## Ni$_{2}$AgIn$_{4}$ [R$\bar{3}$m, No. 166]
SevenNet-0 (machine-learned potential) results
atomic volume: 20.1 Å3/atom

## Ta2MoS4Se2 [P-6m2], +1.5% biaxial strain in the (0001) plane
rev-vdW-DF2 results
atomic volume: 20.7 Å3/atom

## Ta$_{2}$Nb$_{7}$ [C2/m, No. 12], under an applied pressure of 6 GPa
HSE12s results
atomic volume: 17.4 Å3/atom

## InGa5B2P8 [R3m], +1.6% uniaxial strain along [0001]
PET-OMAD-S (machine-learned potential) results
atomic volume: 18.6 Å3/atom

## Ge$_{3}$Te$_{4}$ [R$\bar{3}$m, No. 166], under an applied pressure of 3 GPa
r2SCAN+rVV10 results
atomic volume: 25.7 Å3/atom

## C$_{14}$H$_{30}$Cl$_{2}$N$_{4}$O$_{8}$ [P1, No. 1], under an applied pressure of 3 GPa
rVV10 results
atomic volume: 7.4 Å3/atom
measured: C14H30Cl2N4O8 (P1) at ambient pressure: volume = 8.63 Å³/atom (293 K, diffraction)

## Ca2CdO3 [Immm]
PBEsol results
atomic volume: 13.2 Å3/atom

## Al$_{3}$P$_{2}$As [C2/m, No. 12], C2/m site ordering
PBEsol results
atomic volume: 16.7 Å3/atom

## AgZrPO$_{5}$ [C2/c, No. 15]
r2SCAN results
atomic volume: 13.3 Å3/atom

## Ta2AgCo3Ni2 [Cmmm]
HSE12s results
atomic volume: 12.5 Å3/atom

## Ba2Mn2Rh2As3P [C2], at 3 GPa
PET-MAD-S 1.6 (machine-learned potential) results
atomic volume: 19.9 Å3/atom

## Fe6CoPt2Ni [P4mm], at 5 GPa
SevenNet-l3i5 (machine-learned potential) results
atomic volume: 12.1 Å3/atom

## BaMoWO$_{6}$ [P$\bar{3}$1m, No. 162]
PBEsol results
atomic volume: 15.2 Å3/atom

## Pt$_{3}$Pd$_{2}$In [Fddd, No. 70], under an applied pressure of 10 GPa
r2SCAN results
atomic volume: 15.1 Å3/atom

## Sr$_{2}$SnS$_{3}$ [C2/c, No. 15]
HSE06 results
atomic volume: 27.0 Å3/atom

## In$_{2}$PbMgCl$_{6}$ [R$\bar{3}$, No. 148]
r2SCAN results
atomic volume: 28.8 Å3/atom

## rock-salt PbTe
HSE06 results
atomic volume: 34.6 Å3/atom
measured: volume = 33.73 Å³/atom (diffraction)

## SeO2 [P1]
BEEF-vdW results
atomic volume: 18.3 Å3/atom
measured: SeO2 (P42/mbc): volume = 14.65 Å³/atom (173 K, diffraction)

## SnPtO$_{4}$ [P2/m, No. 10]
MS-B86bl results
atomic volume: 11.7 Å3/atom

## HfZrNb$_{2}$Ga$_{2}$ [P4/nmm, No. 129]
PBEsol results
atomic volume: 18.2 Å3/atom

## C$_{2}$Cl$_{4}$N$_{3}$P [Cmcm, No. 63], biaxial ε$_{∥}$ = +1%, (001) plane
rVV10 results
atomic volume: 19.4 Å3/atom

## ScN [P4$_{2}$/mnm, No. 136]
MACE-MPA-0 (machine-learned potential) results
atomic volume: 14.8 Å3/atom
measured: ScN (Fm-3m): volume = 10.94 Å³/atom (diffraction)

## CaGa [Pnma, No. 62]
MACE-MPA-0 (machine-learned potential) results
atomic volume: 26.8 Å3/atom

## SrCaW$_{2}$O$_{8}$ [I$\bar{4}$, No. 82]
GAM results
atomic volume: 14.6 Å3/atom

## chalcopyrite ZnSnSb$_{2}$, biaxial ε$_{∥}$ = -3%, (110) plane
r2SCAN results
atomic volume: 30.3 Å3/atom

## TiMoCo3Pt3 [P-4m2], -1.5% biaxial strain in the (001) plane
EAM (force field) results
atomic volume: 13.7 Å3/atom

## MgAlAsSe [R3m, No. 160]
PET-OMat-S (machine-learned potential) results
atomic volume: 25.2 Å3/atom

## ScSb3Se6 [R-3m]
rev-vdW-DF2 results
atomic volume: 26.5 Å3/atom

## FeCoZn [P63/mmc]
PBEsol results
atomic volume: 11.5 Å3/atom

## BaAu [Pm$\bar{3}$m, No. 221]
BEEF-vdW results
atomic volume: 33.4 Å3/atom
measured: BaAu (Pnma): volume = 32.83 Å³/atom (diffraction)

## ordered Sr$_{0.75}$Ca$_{0.25}$Ag$_{2}$ [C2, No. 5], under an applied pressure of 0.5 GPa
PET-OMat-S (machine-learned potential) results
atomic volume: 25.4 Å3/atom

## CuTa$_{4}$W$_{5}$ [P4/mmm, No. 123]
EAM (force field) results
atomic volume: 16.3 Å3/atom